Calculated properties

MnCa2I6, substitutional Br impurity at the I site in a sheet, 1-in-24 replacement
functional: r2SCAN meta-GGA
substitution energy E_sub: -0.58 eV

triclinic ZnLiBO3 in P-1, neutral Li antisite on the Zn site (3-fold site), 48-atom supercell, elemental reference states
functional: HSE06 hybrid DFT
remark: doubtful: it includes the strain energy of another functional's geometry
ΔEf: 1.66 eV

(110) orthorhombic Zn3PtCa surface in Cmcm, 20.5 Å thick film
functional: HSE06 hybrid DFT
remark: doubtful: it includes the strain energy of another functional's geometry
surface energy γ: 0.96 J m⁻²

Tl5Br4I in C2/m, (100) surface, 20.3 Å film
functional: r2SCAN-L
CBM depth below vacuum: 2.81 eV

cubic CoMn2Ge in F-43m, substitutional Mg impurity at the Co site, 1-in-8 replacement
functional: GGA-PBEsol
remark: doubtful
substitution energy E_sub: 1.70 eV

hexagonal ZnSrSi in P6_3/mmc, neutral missing Sr atom, calculated in a cell of 24 atoms
functional: r2SCAN+SOC
DOS near EF (about ±0.4 eV): 0.396 states/eV per atom

(100) monoclinic VNb5 surface in C2/m, 9.7 Å thick film
functional: r2SCAN meta-GGA
average nearest-neighbor distance ⟨dNN⟩: 2.708 Å
slab thickness between the outermost nuclei: 7.787 Å
minimum nearest-neighbour distance: 2.636 Å

(100) orthorhombic Mo2WTa3 surface in Cmmm, 11.5 Å thick film
functional: GGA-PBEsol
surface energy γ: 2.90 J m⁻²

D022 Al3Nb, substitutional Be impurity at the Al site (site 1 of 2), x_Be = 6.67%
functional: HISS
DOS near EF (about ±0.4 eV): 0.187 states/eV per atom

ScMnSi in P4/nmm, (001) surface, 13.3 Å film
functional: PBEsol+DMFT
maximum PM-phase persistent d-shell moment: 1.869 Bohr magnetons
max. instantaneous d moment: 2.551 Bohr magnetons

Zr8Au in I4/mmm, (100) surface, 9.6 Å film
functional: BEEF-vdW
remark: doubtful: it includes the strain energy of another functional's geometry
surface energy γ: 1.86 J m⁻²

(10-10) hexagonal Al3Ga2IrSc3 surface in P-62m, 11.5 Å thick film
functional: r2SCAN meta-GGA
electron work function: 3.59 eV

monoclinic CuPt2S4 in P2/m, substitutional Pd impurity at the Cu site, 1-in-4 replacement
functional: HSE06 hybrid DFT
substitution energy E_sub: 0.88 eV

orthorhombic ordered Ga0.2Al0.8P0.4As0.6 in Imm2
functional: r2SCAN meta-GGA
calculated direct gap Eg,dir: 1.856 eV

Ta3Sn in Pm-3n, Cu substituting for Ta, 1 in 24
functional: r2SCAN meta-GGA
DOS near EF (about ±0.4 eV): 0.769 states/eV per atom

hexagonal W3TaS2Se6 in P-6m2, substitutional P impurity at the Se site (site 1 of 3), 1-in-18 replacement
functional: rVV10
substitution energy E_sub: 1.18 eV

triclinic ordered Sr0.5Ca0.5Mg2Al2N4 in P1
functional: GGA-PBEsol
strong-absorption edge at α = 10 × 10⁴ cm⁻¹: 3.361 eV
reflectance at 589 nm: 18.64 %
index of refraction at 589 nm: 2.520
extinction coefficient at 589 nm: 0.000
index of refraction at 193 nm: 2.094
extinction coefficient at 193 nm: 1.249

ScCoNiGa in F-43m, Hf substituting for Sc, 1 in 8
functional: r2SCAN meta-GGA
DOS near EF (about ±0.4 eV): 0.316 states/eV per atom
spin polarisation near the Fermi level: 57.91 %
maximum local spin moment: 1.265 Bohr magnetons

orthorhombic Sn4Cu6Pd5Co in Fmmm
functional: HISS
magnetization M: 0.12 Bohr magnetons per atom

monoclinic Ni4CoFe in Pm
functional: GGA-PBEsol
magnetization M: 1.14 Bohr magnetons per atom

SrTl2O2 in R-3m, sheet, 2 layers
functional: r2SCAN+D4
calculated band gap: 2.34 eV

Pt5Cu7 in P3m1
functional: GGA-PBEsol
bulk modulus B: 217 GPa

orthorhombic GaCu3La2 in Fmmm, substitutional Pd impurity at the Cu site (site 2 of 2), x_Pd = 16.7%
functional: r2SCAN meta-GGA
DOS near EF (about ±0.4 eV): 0.734 states/eV per atom

Pd4Ag5Sn3 in P3m1, Bi substituting for Sn (next to 6 Ag and 6 Sn), 1 in 12
functional: BEEF-vdW
remark: doubtful: it includes the strain energy of another functional's geometry
substitution energy E_sub: 0.24 eV

tetragonal Zr5Mg4 in I4/mmm
functional: WC
DOS near EF (about ±0.4 eV): 1.047 states/eV per atom

tetragonal Zn4Cu3Ag in P4/mmm, neutral missing Zn atom, calculated in a cell of 32 atoms
functional: HSE06 hybrid DFT
DOS near EF (about ±0.4 eV): 0.217 states/eV per atom

orthorhombic IrTiGe in Pnma, neutral interstitial H atom, calculated in a cell of 24 atoms
functional: HSE06 hybrid DFT
DOS near EF (about ±0.4 eV): 0.475 states/eV per atom

monoclinic ordered Sc2As0.5Sb0.5Bi in P2/m, substitutional Sn impurity at the Sb site, 1-in-4 replacement
functional: BEEF-vdW
remark: doubtful: it includes the strain energy of another functional's geometry
substitution energy E_sub: 1.03 eV

(100) tetragonal Rh4WMg3 surface in I4/mmm, 8.7 Å thick film
functional: r2SCAN meta-GGA
electron work function: 4.41 eV

monoclinic WSSe in Pm
functional: rSCAN
calculated max. energy gap near EF: 1.018 eV
calculated HOMO-LUMO gap: 1.018 eV
experiment: WSSe (P3m1): optical gap 1.89 eV (film, 1 layer, 4 K, reflectance contrast and photoluminescence)

rhombohedral MoTa7 in R-3m
functional: GGA-PBEsol
bulk modulus B: 216 GPa

Cr2Fe in Fmmm
functional: r2SCAN meta-GGA
remark: doubtful: the cells may be in different spin or electronic states, so their differences needn't come from the stated change
magnetization M: 0.71 Bohr magnetons per atom